formula  symmetry  system  theory  remark  result  observed
CdHg5Te6  P3m1  -0.8% uniaxial strain along [0001]  LDA  -  volume 33.8 Å^3/atom  -
trigonal Zr₃C₂N  P3̄m1  -  PBEsol  -  bulk modulus 246 GPa  -
trigonal Ru₂CuAl₉  P3̄m1  -  r2SCAN  -  phonon resistivity ρph perpendicular to c at T = 300 K 19.43 micro-ohm cm; e-ph resistivity at 300 K (I ∥ c) 31.34 micro-ohm cm; dimensionless electron–phonon coupling λel-ph 0.378; electron mean free path at 300 K 8.662 nm  -
rock-salt SnSe  Fm3̄m  -1.5% uniaxial strain parallel to [111]  LDA  -  calculated band gap Eg 0.00 eV  unstrained SnSe (phase not stated): band gap = 0.9 eV (indirect, bulk)
CuNi2Co3  P4/mmm  -  PBEsol+SOC  -  mean density of states in a window of roughly ±0.2 eV centred on EF 1.147 states/eV per atom; largest atomic spin magnetic moment 1.674 Bohr magnetons; magnitude of the largest atomic orbital magnetic moment 0.090 Bohr magnetons  -
tetragonal Al₃P₂As  I4̄m2  -  PET-OMat-S (machine-learned potential)  -  volume 21.7 Å^3/atom  -
tetragonal Sc₄Ga₂N  I4/mmm  -  PET-MAD-S 1.6 (machine-learned potential)  without LO-TO splitting  highest-frequency Γ mode without LO–TO splitting 521 1/cm  -
orthorhombic InS  Pnnm  -  r2SCAN  -  volume 24.9 Å^3/atom  volume = 23.29 Å³/atom (diffraction)